Computed values

VNiSi in No. 62 by DFT (r2SCAN) -> maximum local moment m_max 1.33 Bohr magnetons, magnetisation μ_0M 0.00 T, spin polarization ratio at the Fermi energy (absolute value) 0.0 %, min(E_non-FM) − E_FM -40 meV per magnetic atom
pyroxene NaMnGe2O6 by r²SCAN+U+rVV10 -> maximum local moment m_max 3.36 Bohr magnetons, magnetisation μ_0M 0.41 T, min(E_non-FM) − E_FM 2.4 meV per magnetic atom; vs expt.: ordered moment 1.92 μB (for Mn, 3 K, neutron powder diffraction)
monoclinic La2NiMnO6 by r²SCAN+U -> maximum local moment m_max 2.73 Bohr magnetons, magnetisation μ_0M 0.50 T, min(E_non-FM) − E_FM 30 meV per magnetic atom; vs expt.: net moment 0.495 μB/atom (roughly, at 5 K, from the saturation magnetisation, on a polycrystal); La2NiMnO6 (double perovskite): ordered moment 3 μB (ceramic, for Mn, neutron diffraction)
Na2WTcO6 in No. 12 by r²SCAN+U -> maximum local moment m_max 1.49 Bohr magnetons, magnetisation μ_0M 0.00 T, min(E_non-FM) − E_FM -155 meV per magnetic atom
CdCo2F6 in No. 71 by r²SCAN+rVV10 -> maximum local moment m_max 2.67 Bohr magnetons, magnetisation μ_0M 0.00 T, min(E_non-FM) − E_FM -13 meV per magnetic atom
Gd2PtAs2 in No. 194 by DFT (r2SCAN) -> maximum local moment m_max 7.04 Bohr magnetons, magnetisation μ_0M 0.00 T, spin polarization ratio at the Fermi energy (absolute value) 0.0 %, min(E_non-FM) − E_FM -2 meV per magnetic atom
La2Fe2P2N in C2/m by DFT (r2SCAN) -> maximum local moment m_max 2.34 Bohr magnetons, magnetisation μ_0M 0.00 T, spin polarization ratio at the Fermi energy (absolute value) 0.0 %, min(E_non-FM) − E_FM -58 meV per magnetic atom
Mn2CrCl6 in No. 58 by r²SCAN+U -> maximum local moment m_max 4.45 Bohr magnetons, magnetisation μ_0M 0.00 T, min(E_non-FM) − E_FM -22.7 meV per magnetic atom
Mn2CuBe6 in No. 164 by DFT-PBEsol (remark: the magnetic order is undecided) -> maximum local moment m_max 1.95 Bohr magnetons, magnetisation μ_0M 0.45 T, spin polarization ratio at the Fermi energy (absolute value) 13 %, min(E_non-FM) − E_FM 2 meV per magnetic atom
EuAu2InO4 in P2/m by DFT (r2SCAN) -> maximum local moment m_max 6.03 Bohr magnetons, magnetisation μ_0M 0.54 T, spin polarization ratio at the Fermi energy (absolute value) 92 %, min(E_non-FM) − E_FM 1 meV per magnetic atom
KPt3BiS2 in No. 166 by r²SCAN+rVV10 (remark: the magnetic order is undecided) -> maximum local moment m_max 0.20 Bohr magnetons, magnetisation μ_0M 0.00 T, spin polarization ratio at the Fermi energy (absolute value) 0.0 %, min(E_non-FM) − E_FM 0.0 meV per magnetic atom
Cs3Fe2Cl9 in C2/m by r²SCAN+U+rVV10 -> maximum local moment m_max 3.95 Bohr magnetons, magnetisation μ_0M 0.00 T, min(E_non-FM) − E_FM -92 meV per magnetic atom; vs expt.: Cs3Fe2Cl9 (P63/mmc): ordered moment 4.23 μB (for Fe, at 1.6 K, by neutron diffraction, on a powder)
Cr2VO6 in No. 8 by r²SCAN+U -> maximum local moment m_max 2.14 Bohr magnetons, magnetisation μ_0M 0.67 T, spin polarization ratio at the Fermi energy (absolute value) 100 %
PmCuSi in No. 109 by DFT (r2SCAN) (remark: 4f moments left out) -> maximum local moment m_max 0.03 Bohr magnetons, magnetisation μ_0M 0.02 T, spin polarization ratio at the Fermi energy (absolute value) 6 %
Fe6Ni2C in No. 225 by DFT (r2SCAN) -> maximum local moment m_max 2.50 Bohr magnetons, magnetisation μ_0M 1.98 T, spin polarization ratio at the Fermi energy (absolute value) 54 %, min(E_non-FM) − E_FM 126 meV per magnetic atom
Zr2Fe3Ga in No. 166 by DFT-PBE -> maximum local moment m_max 1.66 Bohr magnetons, magnetisation μ_0M 0.49 T, spin polarization ratio at the Fermi energy (absolute value) 13 %, min(E_non-FM) − E_FM 15 meV per magnetic atom
FeWO4Cl in P4/nmm by DFT (r2SCAN) -> maximum local moment m_max 3.83 Bohr magnetons, magnetisation μ_0M 0.00 T, min(E_non-FM) − E_FM -23.6 meV per magnetic atom
V4S9Br4 in No. 129 by r²SCAN+rVV10 -> maximum local moment m_max 1.28 Bohr magnetons, magnetisation μ_0M 0.00 T, min(E_non-FM) − E_FM -44 meV per magnetic atom
RbCrCl3 in No. 140 by r²SCAN+U -> maximum local moment m_max 3.48 Bohr magnetons, magnetisation μ_0M 0.37 T, min(E_non-FM) − E_FM 6 meV per magnetic atom
MnP2O6 in No. 121 by DFT (r2SCAN) -> maximum local moment m_max 4.06 Bohr magnetons, magnetisation μ_0M 0.00 T, min(E_non-FM) − E_FM -2 meV per magnetic atom
MnTiO4 in No. 12 by r²SCAN+U -> maximum local moment m_max 2.65 Bohr magnetons, magnetisation μ_0M 0.00 T, min(E_non-FM) − E_FM -2 meV per magnetic atom
YbPdAs in P63/mmc by DFT (r2SCAN) -> maximum local moment m_max 0.38 Bohr magnetons, magnetisation μ_0M 0.00 T, spin polarization ratio at the Fermi energy (absolute value) 0.0 %, min(E_non-FM) − E_FM -4.1 meV per magnetic atom
TlFeO2 in No. 122 by r²SCAN+U -> maximum local moment m_max 3.68 Bohr magnetons, magnetisation μ_0M 0.00 T, min(E_non-FM) − E_FM -323 meV per magnetic atom
ScCo2As in No. 225 by DFT (r2SCAN) -> maximum local moment m_max 1.23 Bohr magnetons, magnetisation μ_0M 0.45 T, spin polarization ratio at the Fermi energy (absolute value) 100 %, min(E_non-FM) − E_FM 159 meV per magnetic atom
Sr2CrO3 in No. 63 by r²SCAN+U -> maximum local moment m_max 2.79 Bohr magnetons, magnetisation μ_0M 0.00 T, min(E_non-FM) − E_FM -207 meV per magnetic atom
tetragonal spinel CuMn2O4 by DFT (r2SCAN) -> maximum local moment m_max 2.98 Bohr magnetons, magnetisation μ_0M 0.00 T, spin polarization ratio at the Fermi energy (absolute value) 0.0 %
Ca2BiIrO6 in No. 148 by DFT (r2SCAN) -> maximum local moment m_max 0.77 Bohr magnetons, magnetisation μ_0M 0.00 T, min(E_non-FM) − E_FM -31 meV per magnetic atom
FeAlO2(OH)2 in No. 6 by r²SCAN+rVV10 -> maximum local moment m_max 3.83 Bohr magnetons, magnetisation μ_0M 0.00 T, min(E_non-FM) − E_FM -53 meV per magnetic atom
BaFeO3 in No. 140 by r²SCAN+U -> maximum local moment m_max 3.52 Bohr magnetons, magnetisation μ_0M 0.75 T, spin polarization ratio at the Fermi energy (absolute value) 66 %, min(E_non-FM) − E_FM 29 meV per magnetic atom; vs expt.: BaFeO3 (cubic perovskite, Pm-3m): saturation moment per atom 0.7 μB (powder, in a saturating field, magnetisation)
LiMnPO4 in No. 7 by r²SCAN+U -> maximum local moment m_max 4.12 Bohr magnetons, magnetisation μ_0M 0.00 T, min(E_non-FM) − E_FM -3 meV per magnetic atom; vs expt.: LiMnPO4 (olivine, Pnma): ordered moment 4.29 μB (for Mn)
NbMnAs in No. 62 by DFT (LDA) (remark: the magnetic order is undecided) -> maximum local moment m_max 0.92 Bohr magnetons, magnetisation μ_0M 0.26 T, spin polarization ratio at the Fermi energy (absolute value) 53 %, min(E_non-FM) − E_FM 4 meV per magnetic atom
NiSe in No. 194 by DFT (r2SCAN) -> maximum local moment m_max 1.16 Bohr magnetons, magnetisation μ_0M 0.00 T, min(E_non-FM) − E_FM -210 meV per magnetic atom